{"compound": "tetradymite Te2Bi2S", "method": "rVV10", "calculated band gap [eV]": 0.15, "measured": "band gap = 0.22 eV (polycrystal, from the Seebeck coefficient against temperature)"}
{"compound": "SnGa2MgN4", "space_group": "Pmm2", "method": "r2SCAN", "lowest optical phonon at the zone centre (negative if imaginary) [cm⁻¹]": 133.4, "mean lattice thermal conductivity at 300 K [W/(m K)]": 50.56, "mean lattice thermal conductivity at 300 K with a single isotope of each element [W/(m K)]": 55.10}